BaCo2Sb2 (I4/mmm) was studied in r2SCAN, where its mean atomic volume equals 23.1 Å³/atom.

Within vdW-DF2, orthorhombic SrSnS3 (Pnma, No. 62) is found to have a mean atomic volume of 26.3 Å³/atom.

SrCu2In2 (I4/mmm) was studied in r2SCAN+rVV10, where its mean atomic volume equals 21.7 Å³/atom.

Experiment gives SiO2 (C2221) a volume of 15.08 Å³/atom (diffraction). orthorhombic SiO2 (C222_1, No. 20) was studied in non-SCC DFTB (tight binding), where its mean atomic volume equals 13.9 Å³/atom.

wurtzite BeTe (P63mc) (+2.4% biaxial strain in the (0001) plane) was studied in PBEsol, where its mean atomic volume equals 22.9 Å³/atom.

In the lab, unstrained LuVO4 (I41/amd) shows a volume of 12.80 Å³/atom (298 K, diffraction). zircon-type LuVO4 (+1% uniaxial strain parallel to [110]) was studied in PBEsol, where its mean atomic volume equals 12.7 Å³/atom.

Within PET-OMat-S (machine-learned potential), ZrPd4Pt4 (Cm) is found to have a mean atomic volume of 15.9 Å³/atom.

trigonal GaAl5SbAs5 (P3m1, No. 156) was studied in PBEsol, where its mean atomic volume equals 23.8 Å³/atom.

When Y2O3 (Ia-3) is measured, the volume is 14.87 Å³/atom (diffraction). A-type Y2O3 was studied in BEEF-vdW, where its mean atomic volume equals 13.9 Å³/atom.

Within rVV10, Ti2Sn3S10 (P-3m1) is found to have a mean atomic volume of 22.1 Å³/atom.

Within CHGNet 0.3.0 (machine-learned potential), AgPd (P4/mmm) (3 + 3 superlattice) is found to have a mean atomic volume of 16.6 Å³/atom.

Within PBEsol, tetragonal Ti3Ni2In (P4/mmm, No. 123) is found to have a mean atomic volume of 14.9 Å³/atom.

Measurements on unstrained WAlO4 (C2/m) find a volume of 9.78 Å³/atom (diffraction). orthorhombic WAlO4 (Cmmm, No. 65) (biaxially strained by +1.2% in the (010) plane) was studied in mBEEF, where its mean atomic volume equals 10.1 Å³/atom.

Within r2SCAN+rVV10, tetragonal ZrIr2Pt (P4/mmm, No. 123) is found to have a mean atomic volume of 15.5 Å³/atom.

In experiments on AgNCO (R-3) at ambient pressure, the volume is 16.27 Å³/atom (diffraction). rhombohedral silver fulminate (AgNCO) (at a pressure of 4 GPa) was studied in HSE06, where its mean atomic volume equals 15.2 Å³/atom.

LaZnAl2Ge (Fmm2) was studied in HISS, where its mean atomic volume equals 19.9 Å³/atom.